hexagonal SnAlLi₂Sr₂ (P6₃mc, hexagonal) | PBE+D3 (remark: doubtful: it includes the strain energy of another functional's geometry) | formation energy per atom -0.37 eV/atom
monoclinic Tl₂Ni₂Fe₂TeS₃ (C2, monoclinic) | DFT (PBEsol) (remark: not the ground state) | formation energy per atom -0.33 eV/atom
orthorhombic MoWTa (Fmm2, orthorhombic) | DFT-LDA (remark: doubtful: it includes the strain energy of another functional's geometry) | formation energy per atom -0.06 eV/atom
tetragonal ordered Si₀.₅Ge₀.₅C (P4̄m2, tetragonal) | PET-OMAD-S (machine-learned potential) | formation energy per atom 0.06 eV/atom
monoclinic ordered Ge₀.₅Si₀.₅O₂ (P2₁, monoclinic) | LAK (remark: doubtful: it includes the strain energy of another functional's geometry) | formation energy per atom -2.41 eV/atom
alpha-SnO (P4/nmm, tetragonal), 2D slab, 1-layer | DFT-LDA (remark: doubtful: it includes the strain energy of another functional's geometry) | formation energy per atom -1.49 eV/atom
InTlS₂-III | DFT-LDA (remark: doubtful: it includes the strain energy of another functional's geometry) | formation energy per atom -0.67 eV/atom
tetragonal Co₄Fe (I4/mmm, tetragonal) | DFT (PBE) | formation energy per atom 0.02 eV/atom
rhombohedral PtNi (R3̄m, rhombohedral) | PET-OMat-S (machine-learned potential) | formation energy per atom -0.07 eV/atom; vs experiment: PtNi (P4/mmm): formation enthalpy -19 kJ/mol, or -0.096 eV/atom (298 K, calorimetry)
CaMg2Bi2 (P-3m1) | DFT-LDA (remark: doubtful: it includes the strain energy of another functional's geometry) | formation energy per atom -0.60 eV/atom
orthorhombic Cu₂MgO₃ (Pmmn, orthorhombic) | MACE-MPA-0 (machine-learned potential) | formation energy per atom -1.38 eV/atom
monoclinic ordered W₀.₅Mo₀.₅O₂ (Cm, monoclinic), 2D slab, 1-layer | PBE+D3(BJ) | formation energy per atom -1.84 eV/atom
rock-salt KI | LAK (remark: doubtful: it includes the strain energy of another functional's geometry) | formation energy per atom -1.82 eV/atom; vs experiment: formation enthalpy -330 kJ/mol (298 K, thermochemical table)
Bi₅SbTe₃Se₆, 2D slab | PBEsol+D3 (remark: doubtful: it includes the strain energy of another functional's geometry) | formation energy per atom -0.19 eV/atom
orthorhombic CuCoGeSi (Pmn2₁, orthorhombic) | DFT-LDA (remark: doubtful: it includes the strain energy of another functional's geometry) | formation energy per atom -0.22 eV/atom
CoAgCu2 (P-6m2) | MACE-MPA-0 (machine-learned potential) | formation energy per atom 0.23 eV/atom